Computed values

Formula, Space group, System, measured, Theory, Volume [Å³/atom]
NbS, P-6m2, +2% biaxial strain in the (10-10) plane, unstrained NbS (P-6m2): volume 15.55 Å³/atom (diffraction), rev-vdW-DF2, 16.1
Ba2 O6 Sr1 Zn3, C2, -, -, HISS, 16.0
Ag1 Cu1 Hf1 Se3, Cmcm, -, -, DFT-PBEsol, 19.7
As1 Cs2 F6 Na1, Fm3̄m, -, -, DFT-HSE06, 17.9